Calculated properties

compound & symmetry & system & method & volume per atom [A^3/atom] & experiment \\
\hline
TaNbAsP & Imm2 & ε$_{biax}$ = -0.5% in the (100) plane & DFT (LDA) & 16.0 & - \\
VW4Ge3Si7 & Cm & -3.6% biaxial strain in the (100) plane & PET-OMat-S (machine-learned potential) & 13.3 & - \\
SiNbAlC & P-3m1 & - & DFT (PBEsol) & 13.4 & - \\
KEuHfWO$_6$ & F$\bar{4}$3m & at 1.5 GPa & MACE-MPA-0 (machine-learned potential) & 13.6 & - \\
Y$_3$GaN$_4$ & Pm$\bar{3}$m & - & MACE-MPA-0 (machine-learned potential) & 13.9 & - \\
BaI$_2$ & P$\bar{3}$m1 & - & PET-MAD-S 1.6+D3(BJ) (machine-learned potential) & 50.7 & BaI2 (Pnma): volume = 42.18 Å³/atom (diffraction) \\
IrNiGeSi & Pmc2$_1$ & uniaxial strain ε = +1.2% along [001] & PET-OMat-S (machine-learned potential) & 14.1 & - \\
Mg$_2$CdZnO$_4$ & R3m & - & WC & 10.5 & - \\